First-principles data

Ti2FeIr2CuGa2 [P-4m2], -1.5% biaxial strain in the (001) plane, other dimensions held | AM05 | DOS within ~0.2 eV of E_F: 0.534 states/eV per atom | electron spin polarization in an energy window around E_F: 18.75 % | maximum site-projected spin moment: 0.333 μ_B
ordered Ta0.75Nb0.25Ru [I4/mmm], [110] axis strained uniaxially by -1.6% | rev-vdW-DF2 | DOS within ~0.2 eV of E_F: 0.809 states/eV per atom
TaWSi [P-62m] | LAK | DOS within ~0.2 eV of E_F: 0.282 states/eV per atom
Mg4In4Sn [Cm] | r²SCAN | DOS within ~0.2 eV of E_F: 0.389 states/eV per atom
V2RhPd [P4/mmm] | SCAN+rVV10 | DOS within ~0.2 eV of E_F: 0.874 states/eV per atom | average Fermi velocity: 3.924 10⁵ m/s
PbCu2O3 [Cmmm] | rMGGAC | DOS within ~0.2 eV of E_F: 0.333 states/eV per atom
monoclinic BaBiO3 [C2/m], uniaxially strained by +4.5% along [001], zero transverse strain | DFT-LDA | DOS within ~0.2 eV of E_F: 0.096 states/eV per atom | strain energy per atom: 21.41 meV atom⁻¹ | longitudinal stress in uniaxial tension (+) or compression (−): 9.021 GPa
NbPt3 [Pmmn], +0.5% (100) biaxial strain | TM | DOS within ~0.2 eV of E_F: 0.603 states/eV per atom
BaPtIrGe2 [I-4m2] | r²SCAN | DOS within ~0.2 eV of E_F: 0.382 states/eV per atom
VAu2 [P6/mmm] | optB86b-vdW (remark: not the ground state; doubtful) | DOS within ~0.2 eV of E_F: 0.706 states/eV per atom | average Fermi velocity: 3.001 10⁵ m/s
Sc2PdSb3 [P-4m2], -0.75% biaxial strain in the (001) plane | SCAN | DOS within ~0.2 eV of E_F: 0.580 states/eV per atom
Sc2BiS [R-3m] | GGA-PBEsol | DOS within ~0.2 eV of E_F: 0.614 states/eV per atom | average Fermi velocity: 3.922 10⁵ m/s | Voigt–Reuss–Hill shear modulus: 39.09 GPa | Young's modulus (Voigt–Reuss–Hill average): 101.5 GPa | elastic constant C11: 122.5 GPa | elastic constant C12: 48.46 GPa
Cr5Rh [P4/mmm] | MS2 (remark: doubtful) | DOS within ~0.2 eV of E_F: 0.929 states/eV per atom | electron spin polarization in an energy window around E_F: 19.63 % | maximum site-projected spin moment: 1.488 μ_B
Ba2HfBiO6 [P-1], -2.4% biaxial strain in the (010) plane | GGA-PBEsol | DOS within ~0.2 eV of E_F: 0.247 states/eV per atom | strain energy per atom: 12.69 meV atom⁻¹ | mean biaxial stress (tension positive): -5.507 GPa
MgMn2SSe2 [Imm2], on the lattice of MgZn2SSe2 | DFT-LDA | DOS within ~0.2 eV of E_F: 0.287 states/eV per atom | electron spin polarization in an energy window around E_F: -22.25 % | maximum site-projected spin moment: 4.133 μ_B
TaNb2Cr2N5 [Imm2], P = 5 GPa | HSE | DOS within ~0.2 eV of E_F: 0.285 states/eV per atom | electron spin polarization in an energy window around E_F: -12.82 % | maximum site-projected spin moment: 2.542 μ_B
In3Al2N4Sb [R3m], P = 4.5 GPa | rSCAN | DOS within ~0.2 eV of E_F: 0.128 states/eV per atom
BaMn2Ge2 [I4/mmm] | DFT-LDA | DOS within ~0.2 eV of E_F: 0.623 states/eV per atom | electron spin polarization in an energy window around E_F: -51.14 % | maximum site-projected spin moment: 1.994 μ_B | MAE (positive for easy axis): 0.352 meV atom⁻¹ | magnetocrystalline anisotropy energy density (positive for an easy axis): 2.890 MJ/m³ | m_L (most magnetic element): 0.052 μ_B; vs expt.: ordered moment 3.6 μB (for Mn, 2 K, neutron diffraction)
NbVRu3Pb2 [R3m], in the NbVRu3Ge2 lattice | GGA-PBEsol | DOS within ~0.2 eV of E_F: 0.130 states/eV per atom
IrPtAg2Al4 [P4mm], uniaxially strained by +3% along [100], zero transverse strain | r²SCAN+SOC | DOS within ~0.2 eV of E_F: 0.300 states/eV per atom | strain energy per atom: 8.037 meV atom⁻¹ | longitudinal stress in uniaxial tension (+) or compression (−): 5.098 GPa
C40 TiSi2 [P6222], uniaxially strained by +1.5% along [1-100], zero transverse strain | HSE | DOS within ~0.2 eV of E_F: 0.311 states/eV per atom | strain energy per atom: 3.184 meV atom⁻¹ | longitudinal stress in uniaxial tension (+) or compression (−): 4.882 GPa
Co2Cu5Al [R-3m], uniaxially strained by +1.5% along [0001], zero transverse strain | GGA-PBEsol | DOS within ~0.2 eV of E_F: 0.628 states/eV per atom | electron spin polarization in an energy window around E_F: -44.74 % | maximum site-projected spin moment: 1.597 μ_B | strain energy per atom: 2.342 meV atom⁻¹ | longitudinal stress in uniaxial tension (+) or compression (−): 4.281 GPa
Y5C [R-3m], [1-100] axis strained uniaxially by +2.4% | GGA-PBEsol | DOS within ~0.2 eV of E_F: 1.105 states/eV per atom | strain energy per atom: 4.017 meV atom⁻¹ | longitudinal stress in uniaxial tension (+) or compression (−): 2.103 GPa
ZrV2C [Cmcm], +2.4% biaxial strain in the (010) plane | r²SCAN | DOS within ~0.2 eV of E_F: 0.720 states/eV per atom | mean biaxial stress (tension positive): 9.398 GPa